First-principles data

PbFe2Cl6 in P-31m was studied in TASK, where its near-Fermi-level density of states (DOS, window half-width ≈ 0.2 eV) equals 1.063 states/eV per atom, its DOS spin polarization near E_F equals -100 % and its maximum local spin moment equals 3.699 μB. Cd3Zn4SSe6 in Cm (uniaxially strained by +0.75% along [010]) was studied in r2SCAN, where its volume per atom equals 24.8 Å^3/atom. Experiment gives unstrained MnGeO3 (Pbca) a volume of 12.07 Å³/atom (diffraction). Within SevenNet-0 (machine-learned potential), ilmenite-type MnGeO3 ((0001) in-plane biaxial strain of -0.5%) is found to have a volume per atom of 10.9 Å^3/atom. Within r2SCAN, CdZnTe2 in P4/mmm is found to have a near-Fermi-level density of states (DOS, window half-width ≈ 0.2 eV) of 0.448 states/eV per atom and a ⟨v_F⟩ of 4.859 10⁵ m/s. Sc2InGaO6 in R3 (R3 ordered phase, 67% dissimilar pairs) was studied in r2SCAN, where its enthalpy of formation equals -2.82 eV per atom. Zr2WCr2Mo in C2/m was studied in rVV10 (remark: doubtful: it includes the strain energy of another functional's geometry), where its enthalpy of formation equals -0.05 eV per atom. Ta3Co in Cmmm (at 8 GPa) was studied in r2SCAN, where its a-axis lattice constant equals 3.546 Å, its length of lattice vector b equals 4.330 Å, its unit-cell edge length c equals 8.083 Å, its calculated density equals 16.11 g/cc, its average nearest-neighbor distance equals 2.575 Å and its mean bond length between the Co site and its 14 nearest neighbours equals 2.818 Å. Ag2WBr6 in R-3 was studied in LDA, where its volume per atom equals 25.0 Å^3/atom. Within r2SCAN+D3(BJ), CdBiO2F in P21/m is found to have an enthalpy of formation of -1.68 eV per atom. MnIr3Al2 in P-3m1 (magnetic ordering: 90° spiral) was studied in PBEsol, where its maximum local spin moment equals 3.470 μB. Ti3Co2NiSi3 in Amm2 was studied in r2SCAN, where its calculated density equals 5.831 g/cc, its average nearest-neighbor distance equals 2.399 Å, its a-axis lattice constant equals 3.694 Å, its length of lattice vector b equals 10.35 Å, its unit-cell edge length c equals 6.024 Å and its mean bond length between the Ni site and its 12 nearest neighbours equals 2.629 Å. HgCd2SSe2 in Cm was studied in SCAN, where its hole conductivity effective mass (directional harmonic mean) equals 0.142 m0. As measured, C10H16N4O4 (P21/c) at ambient pressure has a volume of 9.65 Å³/atom (diffraction). Within PET-OMat-S+D3(BJ) (machine-learned potential), C10H16N4O4 in P21/c (at 3 GPa) is found to have a volume per atom of 8.2 Å^3/atom. A two-dimensional structure of BiSbSe3 was studied in r2SCAN+rVV10, where its ionization potential (IP) equals 5.74 eV. Within r2SCAN, NbAl3CN3 in P3m1 is found to have an enthalpy of formation of -0.85 eV per atom. Within HSE06, CdSc2CSn in P4/mmm (remark: doubtful: it includes the strain energy of another functional's geometry) is found to have an enthalpy of formation of -0.42 eV per atom. La2NiSb in Pnma ([001] axis strained by +2%, remaining dimensions unchanged) was studied in HSE06, where its near-Fermi-level density of states (DOS, window half-width ≈ 0.4 eV) equals 0.627 states/eV per atom, its strain energy equals 2.514 meV atom⁻¹ and its applied uniaxial stress (σ > 0 for tension) equals 1.410 GPa. HfV3Pb2C2 in P3m1 was studied in MS1 (remark: doubtful: it includes the strain energy of another functional's geometry), where its enthalpy of formation equals -0.30 eV per atom. Ba4PbSeI2 in P2/m was studied in optB88-vdW, where its volume per atom equals 44.0 Å^3/atom. Within PBEsol, Ag2MgSiS4 in Pmn21 is found to have a conduction-band effective mass of 0.22 m0. Within r2SCAN, BaSrCaFeS6 in P42/mmc is found to have a calculated band-gap energy of 0.00 eV. Pb3Mg2S5 in I4/mmm was studied in HISS+SOC, where its calculated smallest direct gap equals 0.724 eV. Experimentally, Cu3SbSe4 (I-42m) has a volume of 22.59 Å³/atom (diffraction). Within r2SCAN, Cu3SbSe4 in Amm2 is found to have a volume per atom of 21.8 Å^3/atom. Cs2MnF6 in P-3m1 ((0001) in-plane biaxial strain of -2%) was studied in HSE06, where its calculated band-gap energy equals 5.39 eV.